Calculated properties

When Sc3Rh2Zn (space group P4/mmm) is calculated with MACE-MPA-0 (machine-learned potential), the mean atomic volume is 17.4 Å^3/atom.
We ran hybrid DFT (HSE06) on Ca2LaTaO6 (space group R-3) (at 5 GPa) and found that its mean atomic volume is 14.0 Å^3/atom.
We ran DFT (LDA) on KSrRhF6 (space group P312) and found that its mean atomic volume is 15.5 Å^3/atom.
When PBiO5 (space group C2/c) is calculated with vdW-DF, the mean atomic volume is 14.8 Å^3/atom.
Measurements on YOCl (P4/nmm) find a volume of 16.75 Å³/atom (diffraction). We ran r2SCAN+D3(BJ)-ATM on YOCl (space group R-3m) and found that its mean atomic volume is 19.4 Å^3/atom.
We ran PET-MAD-S 1.6 (machine-learned potential) on Zr4CN2 (space group I-4m2) and found that its mean atomic volume is 14.2 Å^3/atom.
We ran DFT (PBEsol) on Na2GeN2 (space group I4/mmm) (under biaxial strain of +1.5% in the (100) plane) and found that its mean atomic volume is 16.6 Å^3/atom.
In experiments on LiCo2Ge (Fm-3m), the volume is 11.41 Å³/atom (diffraction). When LiCo2Ge (space group Fm-3m) is calculated with DFT (r2SCAN), the mean atomic volume is 10.6 Å^3/atom.